formula  symmetry  measured  theory  V/N [A^3/atom]
Ba1 In2  Imma, #74  -  r2SCAN  32.6
L21 Fe2TiGa  -  volume = 12.54 Å³/atom (diffraction)  r2SCAN  13.2
Cu1 Li1 Na2 Te2  P-4m2, #115  -  r2SCAN  23.4
PbFCl-type CaHCl  -  volume = 16.96 Å³/atom (diffraction)  HSE06  16.9
Au1 Cl1  Ibam, #72  -  r2SCAN+rVV10  24.4
I6 Ti1 Zr2  P-1, #2  -  r2SCAN+rVV10  33.7
Ba2 Se4 Sn1 Sr1  R-3m, #166  -  r2SCAN+rVV10  32.4
Cu2 Li5 Nd1  Cmmm, #65  -  r2SCAN  19.5
Re2 Si2 U1  I4/mmm, #139  -  r2SCAN  17.0
Lu1 Pb1 Pd2  P6_3/mmc, #194  -  r2SCAN  20.4
Al1 Na1 Te2  P-4m2, #115  -  r2SCAN  34.2
Pt3 S6 Sc2  C2/m, #12  -  r2SCAN+D4  19.6
In1 Se2 Tl1  I4/mcm, #140  volume = 27.90 Å³/atom (diffraction)  HSE06+D3  26.6
Cu3 Pt1 Tm2  R-3m, #166  -  r2SCAN  16.5
F6 Pa1 Tl1  R-3, #148  -  r2SCAN  17.2
B6 Ba2 Mg1 O12  R-3, #148  volume = 11.57 Å³/atom (293 K, diffraction)  r2SCAN  11.4
Cr1 Li1 S2  I4_1/amd, #141  Cr1 Li1 S2 (P-3m1): volume = 15.57 Å³/atom (diffraction)  PBE  15.8
Bi1 Cu2 F8 Li1  I422, #97  -  r2SCAN  12.2
Ru2 Sb1 Tm1  Fm-3m, #225  -  r2SCAN  17.1
Be1 F3 Li1  C222_1, #20  -  PBE  11.8
Al1 Ba1 O1 Sb1  P6_3mc, #186  -  r2SCAN  26.0
LiVOF4  P-1  -  r2SCAN  11.7
Gd2 In1 Pd4 Sn1  P4/mmm, #123  -  PBE  20.1
Al7 Mo3 Ti10  R-3m, #166  -  PBE  16.1